{"formula": "C22H12N2O2S", "sg": "No. 2", "case": "at 3 GPa", "xc": "rVV10", "computed energy band gap [eV]": 0.63}
{"formula": "Rb3KIn4Sb4H4", "sg": "No. 160", "xc": "optB88-vdW", "computed energy band gap [eV]": 0.65}
{"formula": "K3SiCl7", "sg": "No. 127", "xc": "HSE06@PBE", "computed energy band gap [eV]": 4.76}
{"formula": "C5H5NO3S", "sg": "P21/c", "case": "at 3 GPa", "xc": "HSE06+D3", "computed energy band gap [eV]": 4.27}
{"formula": "Mn2Ge", "sg": "No. 194", "case": "-3% uniaxial strain along [0001], other dimensions held", "xc": "PBEsol", "computed energy band gap [eV]": 0.00}
{"formula": "Zn3Si2GeP6", "sg": "No. 5", "xc": "HSE06", "computed energy band gap [eV]": 1.36}
{"formula": "HfZr6In", "sg": "No. 38", "case": "-0.8% uniaxial strain along [001]", "xc": "r2SCAN+SOC", "computed energy band gap [eV]": 0.00}
{"formula": "Li2SrGeSe4", "sg": "No. 121", "xc": "GW (G0W0 from HSE06)", "computed energy band gap [eV]": 2.87}
{"formula": "RhSnTe", "sg": "No. 14", "case": "-3% biaxial strain in the (010) plane", "xc": "r2SCANh", "computed energy band gap [eV]": 0.54}
{"formula": "β-molybdenum monoboride", "sg": "No. 63", "case": "+1% biaxial strain in the (100) plane, other dimensions held", "xc": "rSCAN", "computed energy band gap [eV]": 0.00, "experiment": "unstrained MoB (β, Cmcm): band gap 0 eV (metallic, no gap)"}
{"formula": "CdCl2", "sg": "R-3m", "xc": "r2SCAN+rVV10", "computed energy band gap [eV]": 3.99, "experiment": "band gap 6.4 eV (single crystal, near-normal-incidence reflectance)"}
{"formula": "AlB3P4", "sg": "No. 160", "xc": "HSE06", "computed energy band gap [eV]": 0.59}
{"formula": "CTe2", "sg": "P42/mnm", "case": "at 4 GPa", "xc": "HSE06+D3(BJ)", "computed energy band gap [eV]": 0.00}
{"formula": "PbCd4S3Se2", "sg": "R3m", "xc": "optB88-vdW", "computed energy band gap [eV]": 0.79}
{"formula": "Pb7S5Se2", "sg": "No. 12", "case": "+3% biaxial strain in the (001) plane", "xc": "HSE06", "computed energy band gap [eV]": 0.62}
{"formula": "Mn2Ga2S5", "sg": "No. 164", "case": "spins ferromagnetic", "xc": "M06-SX", "computed energy band gap [eV]": 1.51, "experiment": "Mn2Ga2S5 (P-3m1): band gap 1.58 eV (powder, diffuse reflectance)"}